[DFT-LDA] monoclinic Nb2PdS6 [C2/m, #12], free-standing 2D crystal, 2 layers: workfunction = 5.9 eV
[DFT (PBE)] tetragonal ordered RuGe0.5Si0.5 (110) surface [P4/mmm, #123], 8.3 Å film: workfunction = 4.8 eV
[DFT (PBEsol)] orthorhombic ordered Hf0.5Ti0.5GeSi (110) surface [F222, #22], 8.6 Å film: workfunction = 4.1 eV
[DFT (PBE)] trigonal Al3NiCoAg (11-20) surface [P3m1, #156], 4.2 Å film: workfunction = 4.6 eV
[DFT (PBEsol)] tetragonal TlCr2 (100) surface [I4/mmm, #139], 4.5 Å film (remark: doubtful): workfunction = 4.3 eV
[DFT (PBE)] TiAl, (110) film, about 10 Å thick ({100} on the underlying cubic axes), with Si for the outermost Al: workfunction = 3.7 eV
[DFT (PBE)] CoNiAl2 [P4/mmm], (110) surface, 6.1 Å film: workfunction = 4.8 eV
[DFT (PBEsol)] orthorhombic NiCoGeSi (010) surface [Pmc2_1, #26], 5.9 Å film: workfunction = 4.4 eV
[DFT (PBEsol)] Mn2Cu3 [C2/m], (100) surface, 3.7 Å film: workfunction = 4.1 eV
[DFT (PBEsol)] WTe2, In_{W} defect in a sheet, 8.33% In: workfunction = 4.7 eV
[HSE06 hybrid DFT] monoclinic CoIrSi2 (100) surface [P2_1, #4], 9.1 Å film: workfunction = 4.8 eV
[DFT (PBE)] ZnLi, slab model of the (111) surface, about 11 Å thick: workfunction = 2.8 eV
[DFT-LDA] HfPtSe3Te [Pm], sheet, 1 layer (remark: doubtful): workfunction = 5.0 eV
[MS2] orthorhombic ZrGe2 (001) surface [Cmcm, #63], 9.4 Å film: workfunction = 4.2 eV
[DFT (PBEsol)] tetragonal TaAs (100) surface [I4_1md, #109], 6.9 Å film: workfunction = 4.8 eV
[RPBE] orthorhombic NiPdGe2 (100) surface [Pmn2_1, #31], 7.1 Å film: workfunction = 4.3 eV
[DFT (PBE)] Ba3Al3SiGe2 [R32], (10-10) surface, 8.7 Å film: workfunction = 3.3 eV
[DFT (PBEsol)] cubic MnBe3 (111) surface [Pm-3m, #221], 11.2 Å film: workfunction = 5.3 eV
[HSE03] TiSTe, free-standing 2D crystal, under +3% of biaxial strain in its plane (remark: doubtful: this k-mesh is coarse for a metal): workfunction = 4.8 eV
[DFT (PBE)] Fe, slab model of the (111) surface, about 8 Å thick, with Ag for the outermost Fe: workfunction = 4.2 eV
[DFT (PBE)] rhombohedral ordered ZrCoP0.5Sb0.5 (11-20) surface [R3m, #160], 6.3 Å film: workfunction = 3.9 eV
[DFT (PBEsol)] cubic Li (001) surface [Fm-3m, #225], 12.9 Å film: workfunction = 3.2 eV; vs experiment: Li (Im-3m): work function = 2.9 eV
[r2SCAN meta-GGA] orthorhombic PdIrGe2 (010) surface [Pmc2_1, #26], 12.4 Å film: workfunction = 4.4 eV
[DFT (PBEsol)] hexagonal RuMo (11-20) surface [P-6m2, #187], 12.3 Å film: workfunction = 4.3 eV
[r2SCAN meta-GGA] orthorhombic Mo2WTa2 (010) surface [Fmmm, #69], 4.6 Å film: workfunction = 4.6 eV
[r2SCAN meta-GGA] 1T-PtSe2 [P-3m1], sheet, 4 layers (remark: doubtful): workfunction = 4.9 eV
[DFT (PBE)] hexagonal Al4P2S3 (11-20) surface [P-6m2, #187], 15.1 Å film: workfunction = 4.9 eV
[PBE+rVV10L] SrPd2As2 [I4/mmm], (100) surface, 8.9 Å film: workfunction = 4.0 eV
[DFT (PBEsol)] HfZrMo2C4 [C2/m], (010) surface, 6.3 Å film: workfunction = 3.8 eV
[DFT (PBEsol)] L11 CuPt (11-20) surface [R-3m, #166], 8.1 Å film: workfunction = 5.0 eV
[LDA+SOC] In, slab model of the (111) surface, about 8 Å thick, with Au for the outermost In: workfunction = 4.4 eV
[DFT (PBE)] HfZr2TaS8, Y substituting for Zr (site 1 of 2) in a sheet, 1 in 4: workfunction = 5.4 eV